We ran PBEsol on Ge2NbSb2Zr (P4mm, #99) (under biaxial strain of -3% in the (001) plane, other dimensions fixed) (remark: without LO-TO splitting) and found that its highest zone-center phonon frequency is 263 cm⁻¹.

We ran r2SCAN+rVV10 on PbS2Zn (Pmn21, #31) (at a pressure of 4 GPa) (remark: without LO-TO splitting) and found that its highest zone-center phonon frequency is 362 cm⁻¹.

When AlCuOs (P4/nmm, #129) is calculated with PBEsol (remark: without LO-TO splitting), the highest zone-center phonon frequency is 325 cm⁻¹.

We ran PBEsol on PbTe (P63/mmc) (-0.8% uniaxial strain along [11-20]) (remark: without LO-TO splitting) and found that its highest zone-center phonon frequency is 108 cm⁻¹. Experiment gives unstrained PbTe (Fm-3m) a highest zone-centre phonon of 31.7 cm⁻¹ (a transverse optical mode, at 300 K).

We ran PET-OMAD-S (machine-learned potential) on As2Be2GeP2Sn (C2, #5) (remark: without LO-TO splitting) and found that its highest zone-center phonon frequency is 579 cm⁻¹.

We ran AM05 on Cd3Hg2S4Te (R3m) (remark: without LO-TO splitting) and found that its highest zone-center phonon frequency is 288 cm⁻¹.

When Br5ClCs2Li4 (I-42m, #121) is calculated with LDA (remark: without LO-TO splitting), the highest zone-center phonon frequency is 427 cm⁻¹.

We ran PET-OMat-S (machine-learned potential) on AgPd2Sc (P4/mmm, #123) (remark: without LO-TO splitting) and found that its highest zone-center phonon frequency is 200 cm⁻¹.

When MgTe (R-3m, #166) (biaxial ε_∥ = +1%, (0001) plane) is calculated with HSE06+D3(BJ) (remark: without LO-TO splitting), the highest zone-center phonon frequency is 265 cm⁻¹.

When Cs2P2Sn (Ibam, #72) is calculated with PBEsol (remark: without LO-TO splitting), the highest zone-center phonon frequency is 323 cm⁻¹.

We ran rVV10 on Hf2TiS5Se (Cm) (+1.5% uniaxial strain along [100]) (remark: without LO-TO splitting) and found that its highest zone-center phonon frequency is 325 cm⁻¹.

When CaScZn4 (Pmmm) (+2% biaxial strain in the (001) plane) is calculated with r²SCAN (remark: without LO-TO splitting), the highest zone-center phonon frequency is 219 cm⁻¹.

When MgCdPb2As4 (I-4) is calculated with SevenNet-l3i5 (machine-learned potential) (remark: without LO-TO splitting), the highest zone-center phonon frequency is 233 cm⁻¹.

When GaBrI2 (P-1) (at 2 GPa) is calculated with HSE06+D3 (remark: without LO-TO splitting), the highest zone-center phonon frequency is 302 cm⁻¹.

We ran PET-MAD-S 1.6 (machine-learned potential) on AlBaCuZn (R3m, #160) (remark: without LO-TO splitting) and found that its highest zone-center phonon frequency is 299 cm⁻¹.

When AsSeCl (P3m1) (at 2 GPa) is calculated with PET-MAD-S 1.6+D3(BJ) (machine-learned potential) (remark: without LO-TO splitting), the highest zone-center phonon frequency is 286 cm⁻¹.

We ran PBEsol on Al3As4Ga3P2 (P3m1, #156) (remark: without LO-TO splitting) and found that its highest zone-center phonon frequency is 434 cm⁻¹.

When Bi2LuNaO6 (R3, #146) is calculated with r2SCAN+D3(BJ)-ATM (remark: without LO-TO splitting), the highest zone-center phonon frequency is 555 cm⁻¹.

When AsBiCd2Sb2Sn2 (C2, #5) is calculated with PBEsol (remark: without LO-TO splitting), the highest zone-center phonon frequency is 203 cm⁻¹.

When CdPbSn2Te4 (P2/m, #10) (-0.8% uniaxial strain parallel to [001]) is calculated with PBEsol (remark: without LO-TO splitting), the highest zone-center phonon frequency is 118 cm⁻¹.

We ran HSE06+D3 on Cl2Se2Zr (P-1, #2) (remark: without LO-TO splitting) and found that its highest zone-center phonon frequency is 337 cm⁻¹.

We ran PET-OMat-S (machine-learned potential) on As4B3In3Sb2 (P3m1, #156) (remark: without LO-TO splitting) and found that its highest zone-center phonon frequency is 585 cm⁻¹.

When Al3PAs2 (P63mc) is calculated with PET-OMAD-S+D3(BJ) (machine-learned potential) (remark: without LO-TO splitting), the highest zone-center phonon frequency is 452 cm⁻¹.

When Ca2HgI4 (R-3m, #166) is calculated with rVV10 (remark: without LO-TO splitting), the highest zone-center phonon frequency is 223 cm⁻¹.

We ran PBEsol on Hg2MgSe5Zn2 (I-4m2, #119) (remark: without LO-TO splitting) and found that its highest zone-center phonon frequency is 309 cm⁻¹.

We ran PET-OMat-S (machine-learned potential) on Si6TaV2 (C222, #21) (remark: without LO-TO splitting) and found that its highest zone-center phonon frequency is 425 cm⁻¹.

We ran MACE-MPA-0 (machine-learned potential) on Ba2O9SrTi3 (P3m1, #156) (remark: without LO-TO splitting) and found that its highest zone-center phonon frequency is 782 cm⁻¹.

We ran PBEsol on RuV4W (Cmmm, #65) (under biaxial strain of -3% in the (001) plane, other dimensions fixed) (remark: without LO-TO splitting) and found that its highest zone-center phonon frequency is 367 cm⁻¹.

When InNY3 (Pm-3m, #221) (biaxial ε_∥ = +1.5%, (001) plane) is calculated with r²SCAN (remark: without LO-TO splitting), the highest zone-center phonon frequency is 416 cm⁻¹.

When Ag4ScTa3 (I4mm, #107) is calculated with r²SCAN (remark: without LO-TO splitting), the highest zone-center phonon frequency is 246 cm⁻¹.

We ran PBEsol on Au4Nb (I4/m, #87) (-2.4% [001] uniaxial strain, lateral dimensions fixed) (remark: without LO-TO splitting) and found that its highest zone-center phonon frequency is 178 cm⁻¹.

We ran PBEsol on Au2Ge2La (I4/mmm, #139) (remark: without LO-TO splitting) and found that its highest zone-center phonon frequency is 251 cm⁻¹.